HSE predicts that BaSrIrAl [Cm] has a V/N of 35 Å³ per atom. r²SCAN predicts that CuHg2BSeS3 [P1] has a V/N of 20 Å³ per atom. PET-MAD-S 1.6 (machine-learned potential) gives Ba4Mo2SO7 [C2/m] a V/N of 17 Å³ per atom. r²SCAN gives Cs4BiSbO5 [Cm] a V/N of 28 Å³ per atom. GGA-PBEsol gives K6Na6Bi3Sb [Cm] a V/N of 36 Å³ per atom. MACE-MPA-0+D3(BJ) (machine-learned potential) predicts that GdCrO3 [Pnma] (remark: not the ground state) has a V/N of 11 Å³ per atom. Experiment gives it a volume of 11.13 Å³/atom (diffraction). r²SCAN predicts that IrCu3 [P4/nmm] has a V/N of 12 Å³ per atom. GGA-PBEsol predicts that SrBeSbH [P3m1] has a V/N of 18 Å³ per atom. GGA-PBEsol gives K2CdGeSe3S [Cm] a V/N of 26 Å³ per atom. GGA-PBEsol predicts that Cs4Se2Te3S [P1] has a V/N of 40 Å³ per atom. HSE gives CdMg3Te4 [Pmm2] a V/N of 34 Å³ per atom. GGA-PBEsol gives Cu2ZnSnS4 [C2] a V/N of 19 Å³ per atom. In the lab, Cu2ZnSnS4 (I-4) shows a volume of 20.02 Å³/atom (293 K, diffraction). PET-OMat-S (machine-learned potential) predicts that Ni6Zn8Ga [R-3] has a V/N of 14 Å³ per atom. MACE-MPA-0 (machine-learned potential) predicts that Hf2TaZr3GaBi2 [Amm2] has a V/N of 22 Å³ per atom. PET-OMAD-S (machine-learned potential) predicts that ScPdP [P-62m] has a V/N of 15 Å³ per atom. r²SCAN gives Zr2Ni3CuGa2 [P3m1] a V/N of 15 Å³ per atom.